According to HSE12, a 2D form of VTi3Te8 (space group R-3m, No. 166) (thickness 1 layer) has a net magnetic moment of 0.2 μB per atom.
At the HSE06 level, V_Cd[0] (site 3 of 3) in Zn4Cd3Te7 (space group R3m, No. 160) (supercell size: 42 atoms, reference: pure elements) (remark: doubtful: it includes the strain energy of another functional's geometry) shows a formation energy of 3.0 eV.
At the PET-OMat-S (machine-learned potential) level, CsTlTaCl6 (space group P3m1) shows a volume of 33 Å³ per atom.
According to r2SCAN, RuCu6Ni2 (space group Immm) has a volume of 12 Å³ per atom.
At the HSE06 level, Al2In3AsSb4(100) surface (space group C2, No. 5) (9.9 Å slab) shows a mean distance to the nearest neighbour of 2.672 Å, a distance between the film's outermost nuclei of 8.646 Å and a shortest distance between two atoms of 2.479 Å.
According to MACE-MPA-0 (machine-learned potential), Ga5PtRh4 (space group P4/mmm, No. 123) has a volume of 14 Å³ per atom.
According to r2SCAN, Ag substituting for Pt (site 1 of 5) in NbPt12Zn3 (space group P4/mmm) (1 in 24) has a density of states within about 0.4 eV of the Fermi level of 0.610 states/eV per atom.
According to PET-OMat-S (machine-learned potential), ZnCo2Y2 (space group Immm, No. 71) (remark: without LO-TO splitting) has a highest zone-center phonon frequency of 209 cm⁻¹.
At the PBEsol level, MoNb5(010) surface (space group Cmmm, No. 65) (6.8 Å slab) shows a surface energy of 2.4 J/m².
According to SOGGA11, zinc-blende ZnTe has a theoretical widest gap near the Fermi level of 1.834 eV and a theoretical gap between filled and empty levels of 1.834 eV. Measurements on it find a band gap of 2.39 eV (2 K).
At the PBEsol level, the (111) surface of DyAl3 (space group Pm-3m) (4.9 Å film) shows a work function of 3.4 eV.
According to PBEsol, Zn3CoTi4 (space group P4/mmm, No. 123) has a lattice constant a of 3.020 Å, a lattice constant c of 12.56 Å, a density of 6.473 g/cm³, a mean distance to the nearest neighbour of 2.634 Å and a shortest distance between two atoms of 2.556 Å.
According to r2SCAN+rVV10, Cd_Ru in Al2Ru (space group I4/mmm, No. 139) (site fraction 1/16) has a theoretical gap between filled and empty levels of 0.026 eV.
According to PBEsol, Zn substituting for Pd (site 1 of 3) in Sr2Pd4CuGa3 (space group P-4m2) (25% Zn) has a density of states within about 0.4 eV of the Fermi level of 0.469 states/eV per atom.
According to PBEsol, PdBa2Se(11-20) surface (space group R-3m, No. 166) (4.6 Å slab) has an electron affinity of 2.2 eV.
According to N12, V_N[0] (site 4 of 4) in Zr5Hf2C3N4 (space group Cm, No. 8) (42-atom host supercell) has a density of states within about 0.4 eV of the Fermi level of 0.233 states/eV per atom.
At the PBEsol level, V_Sc[0] in AlScMgO4 (space group Imma, No. 74) (28-atom host supercell) shows a net spin moment of the cell of 3 μB and a largest spin moment on one atom of 0.387 μB.
According to r2SCAN, BeNa2GeAs2 (space group P3m1, No. 156) has a theoretical widest gap near the Fermi level of 1.370 eV and a theoretical gap between filled and empty levels of 1.370 eV.
At the r2SCAN level, V_Br[0] in a sheet of LuH2Br (32-atom host supercell) shows an electron affinity of 3.5 eV.
According to HSE06, a neutral I vacancy in Ba4Se2IBr (space group P2/m) (32-atom cell) has a density of states within about 0.4 eV of the Fermi level of 0.429 states/eV per atom.
At the HSE06 level, V_Ru[0] (14-fold site) in Ga4PtRu3 (space group R-3m, No. 166) (32-atom host supercell) shows a density of states within about 0.4 eV of the Fermi level of 0.263 states/eV per atom.
At the HSE06 level, a thin film exposing the (0001) face of Ni6Sc2Si (ca. 11 Å thick, in the ordered crystal's own setting, outermost Ni sites occupied by Fe) (remark: doubtful) shows a work function of 4.5 eV.
According to r2SCAN, the (110) surface of MgScZnIn (space group F-43m) (7.2 Å film) has a surface energy of 0.9 J/m².
At the LDA level, Pd6Ca2Sb(100) surface (space group C2/m, No. 12) (9.5 Å slab) (remark: doubtful: it includes the strain energy of another functional's geometry) shows a surface energy of 1.4 J/m².